C2H6AlCl3Se (Pbcm): theory against experiment

Volume
- calculated, r²SCAN+rVV10: 15.21 Å³/atom
- lab: 15.76 Å³/atom (100 K, diffraction)